DFT results

CaO3Ta [P4/mbm] by PBEsol => volume 12 Å3/atom
Fe3GaSi2 [P6/mmm] by r2SCAN => volume 13 Å3/atom
AgCu3Ni [Cm] by r2SCAN => volume 12 Å3/atom
Ge2S2SeTe [P3m1] by r2SCAN+rVV10 => volume 22 Å3/atom
Ge2NbSc2Ta [P-4m2] by rev-vdW-DF2 => volume 19 Å3/atom
HfSSe5TiZr [Cm] by HSE06+D3(BJ) => volume 22 Å3/atom
WPt2Cu [P4/mmm], +1.5% biaxial strain in the (100) plane by EAM (force field) => volume 15 Å3/atom
SeOF2 (seleninyl difluoride) [Pca21] by r2SCAN+D3(BJ) => volume 16 Å3/atom [measured: volume = 16.44 Å³/atom (diffraction)]
Mg5O6V [C2/m] by r2SCAN => volume 9 Å3/atom
CdPbSSe [P3m1] by HSE06 => volume 32 Å3/atom
Sc4CSe3 [Cmmm] by r2SCAN => volume 18 Å3/atom
Sc2S [P4/nmm], +1.5% biaxial strain in the (100) plane by vdW-DF2 => volume 22 Å3/atom